Computed values

Compound  Space group  System  expt.  Method  Remark  Result
YCuZnAl2  I4mm  -  -  HSE06 hybrid DFT  without LO-TO splitting  maximum zone-center phonon frequency (no LO-TO splitting) 305 cm^-1
HfWSi  Ima2, no. 46  -  -  DFT (PBEsol)  -  volume 16 Å^3/atom
Sn$_3$Si$_2$  Imm2, no. 44  -  -  PET-OMAD-S (machine-learned potential)  without LO-TO splitting  maximum zone-center phonon frequency (no LO-TO splitting) 392 cm^-1
CoRhPt$_4$Al$_6$  I4/mmm, no. 139  -  -  r2SCAN meta-GGA  -  volume 14 Å^3/atom
CsLiPtF$_6$  P312, no. 149  -  -  DD-RSH-CAM  -  theoretical band-gap energy 9.7 eV
Ca$_2$Pd$_3$Au  R$\bar{3}$m, no. 166  -  -  PET-OMat-S (machine-learned potential)  -  heat of formation -0.7 eV/atom
CoNiCu$_2$  I$\bar{4}$m2, no. 119  -  -  WC  -  total magnetic moment per atom 0.5 Bohr magnetons per atom
HgZn$_4$Te$_5$  I$\bar{4}$m2, no. 119  shear strain of +3.6% between the [100] and [001] directions  -  r²SCAN+SOC  -  theoretical E$_g$ (direct) 0.854 eV
Mg$_3$Zn$_2$Se$_5$  I$\bar{4}$m2, no. 119  -  -  HISS  -  theoretical band-gap energy 3.4 eV
zinc monosulfide (ZnS)  R3m, no. 160  (0001)-plane biaxial strain: +1.5%  unstrained ZnS (16-layer polytype, P63mc): volume 19.78 Å³/atom (diffraction)  HSE06 hybrid DFT  -  volume 20 Å^3/atom
HgMg4SSe4  R3m  -  -  HSE12s  -  minimum optical phonon frequency ω$_{min}$ at the Γ point (imaginary modes negative) 25.82 cm^-1
Au$_2$InScSe$_3$S  P1, no. 1  -  -  DFT-LDA  doubtful: it relaxed to a cell whose proportions differ from the given one's by over 8%  volume 22 Å^3/atom
InGa$_3$P$_3$Sb  Pm, no. 6  -  -  DFT (PBEsol)  -  heat of formation -0.2 eV/atom
BaLa$_2$SnO$_6$  R3, no. 146  -  -  r2SCAN meta-GGA  -  minimum optical phonon frequency ω$_{min}$ at the Γ point (imaginary modes negative) 82.82 cm^-1; mean high-frequency relative permittivity 4.021; polarization-averaged long-wavelength refractive index 2.005; optical anisotropy Δn (n$_e$ − n$_o$) -0.070
Al4PAs2Sb  P-4m2  -  -  DFT-LDA  -  Θ$_D$ (elastic) 377.8 K
WPt$_3$  I4/mmm, no. 139  -  -  MACE-MPA-0 (machine-learned potential)  -  volume 16 Å^3/atom
CsTlIn$_2$Br$_4$  P2/m, no. 10  -  -  r2SCAN meta-GGA  without LO-TO splitting  maximum zone-center phonon frequency (no LO-TO splitting) 98 cm^-1
Li$_2$Tl$_2$STe$_3$  C2, no. 5  (001)-plane biaxial strain: -1%  -  MACE-MPA-0 (machine-learned potential)  -  elastic strain energy 0.695 meV per atom; mean in-plane stress σ$_∥$ (positive = tensile) -0.353 GPa
Hf$_2$GeN  P6$_3$/mmc, no. 194  (0001)-plane biaxial strain: +2.4%  -  HSE06 hybrid DFT  -  volume 16 Å^3/atom
1T-palladium disulfide  -  -  PdS2 (Pbca): highest zone-centre phonon 482 cm⁻¹ (film, 10 nm, polarized Raman)  r²SCAN+D3(BJ)  without LO-TO splitting  maximum zone-center phonon frequency (no LO-TO splitting) 329 cm^-1
HP1-silicon(IV) sulfide  -  pressure: 2 GPa  -  rVV10  -  theoretical band-gap energy 2.6 eV
Ge2Sn4SiC  Amm2  +0.8% uniaxial strain along [100]  -  DFT-LDA  -  theoretical band-gap energy 0.0 eV
MgAgGaSe$_3$  Cm, no. 8  -  -  rMS-RPBEl  -  average electron effective mass 0.13 m0
Ga$_3$AlN$_2$P$_2$  Cmm2, no. 35  -  -  PET-OMAD-S (machine-learned potential)  -  VRH shear modulus G 61.87 GPa; Hill-averaged Young's modulus 157.7 GPa; ν (Hill average) 0.275; empirically estimated Vickers hardness 9.343 GPa; polycrystalline longitudinal sound velocity 6.688 km/s; transverse sound velocity v$_t$ of the polycrystalline aggregate 3.728 km/s